| compound | space group | system | functional | remark | volume [Å³ per atom] | experiment |
|---|---|---|---|---|---|---|
| zirconium titanium oxide ZrTi2O6 | C2, No. 5 | - | GGA-PBEsol | doubtful | 21.1 | - |
| hafnium zirconium titanium oxide HfZr2TiO8 | Pmm2, No. 25 | 12 GPa | CHGNet 0.3.0 (machine-learned potential) | - | 10.3 | - |
| GeSiO4 | Imm2 | - | r2SCAN meta-GGA | - | 18.8 | - |
| HfNi4Ge2 | P42/mnm | - | GGA-PBE | - | 13.3 | - |
| palladium diphosphide | C2/c, No. 15 | - | GGA-PBEsol | - | 16.4 | - |
| AuAlSSe | Pmm2, No. 25 | - | optB88-vdW | - | 22.1 | - |
| Mg2AsI | P3m1, No. 156 | - | PET-OMat-S (machine-learned potential) | - | 27.3 | - |
| lanthanum bismuth lutetium oxide LaBiLu2O6 | Pm, No. 6 | - | CHGNet 0.3.0 (machine-learned potential) | - | 14.7 | - |
| B2 RuAl | Pm-3m | -0.5% biaxial strain in the (111) plane | GGA-PBE | - | 13.5 | unstrained RuAl (Pm-3m): volume = 13.39 Å³/atom (diffraction) |
| SZO | P4mm, No. 99 | 5 GPa | GGA-PBE | - | 14.0 | SrZrO3 (Pnma) at ambient pressure: volume = 13.79 Å³/atom (diffraction) |
| InGaN2 | P3m1 | - | DFT-LDA | - | 13.2 | - |
| cubic perovskite CaHfO3 | Pm-3m | - | GGA-PBE | - | 13.6 | - |